First-principles data

## ordered Zr<sub>0.8</sub>Ti<sub>0.2</sub>N (No. 166), +1% biaxial strain in the (0001) plane
SCAN results
near-Fermi-level density of states (DOS, window half-width ≈ 0.2 eV): 0.339 states/eV per atom

## WMoS<sub>3</sub>Se (No. 156), -3% biaxial strain in the (0001) plane
PBE+D3(BJ) results
lowest optical phonon frequency at Γ (imaginary shown as negative): 34.82 1/cm
mean electronic dielectric constant ε<sub>∞</sub>: 12.71
long-wavelength index of refraction (isotropic average): 3.565

## galena (PbS) (No. 225)
GW (G₀W₀@PBE) results
computed lowest direct bandgap: 0.813 eV
measured: smallest direct gap 0.41 eV (rocksalt, 300 K, direct)

## CaH<sub>4</sub>ZnO<sub>4</sub>, nanosheet
HSE03 results
computed energy gap: 4.13 eV

## rock salt YAs, -2.25% uniaxial strain along [001], other dimensions held
DFT-PBE results
computed energy gap: 0.00 eV

## Pb<sub>2</sub>AsF (No. 59)
rev-vdW-DF2 results
cell volume per atom: 25.3 Å³ per atom

## ordered In<sub>0.4</sub>Ga<sub>0.6</sub>Sb (No. 160)
MACE-MPA-0 (machine-learned potential) results
remark: without LO-TO splitting
maximum zone-center phonon frequency (no LO-TO splitting): 195 1/cm

## Na2MnF6 (Fm-3m)
DFT-PBEsol results
ρ: 3.195 g/cm^3
mean NN distance: 2.005 Å
cell parameter a: 7.645 Å
average distance from the Na site to its 12 nearest neighbors: 2.705 Å

## Ga<sub>2</sub>Se<sub>2</sub>Te (No. 166)
PBE+D3 results
enthalpy of formation: -0.38 eV atom⁻¹

## K<sub>2</sub>CuClBr<sub>2</sub> (No. 156)
PET-OMat-S (machine-learned potential) results
lowest optical phonon frequency at Γ (imaginary shown as negative): -56.30 1/cm

## CsAuTe (No. 51), -3.6% biaxial strain in the (001) plane, other dimensions held
DFT-PBEsol results
remark: without LO-TO splitting
maximum zone-center phonon frequency (no LO-TO splitting): 206 1/cm

## Nb<sub>7</sub>Mn<sub>6</sub>B<sub>2</sub>C<sub>6</sub> (No. 175)
DFT-PBE results
cell parameter a: 9.562 Å
lattice parameter c: 3.051 Å

## Zn<sub>2</sub>SnSiO<sub>6</sub> (No. 146), +0.8% biaxial strain in the (0001) plane
DFT-PBEsol results
relative change in the (0001) interplanar spacing: -0.562 %

## β-BiI (C2/m), +1% biaxial strain in the (100) plane
optB88-vdW results
computed energy gap: 0.46 eV
measured: BiI (C2/m): band gap 0.14 eV (ARPES on cleaved)

## Ca<sub>2</sub>ZrSnO<sub>6</sub> (No. 123)
DFT-PBE results
enthalpy of formation: -2.62 eV atom⁻¹

## SnZnO<sub>2</sub> (No. 99)
vdW-DF results
enthalpy of formation: -1.38 eV atom⁻¹